Computed values

Within vdW-DF-cx, monoclinic BaSnS<sub>2</sub> in P2<sub>1</sub>/m, No. 11 is found to have a V/N of 28.4 A^3/atom. In experiments on BaSnS2 (P21/c), the volume is 28.57 Å³/atom (diffraction).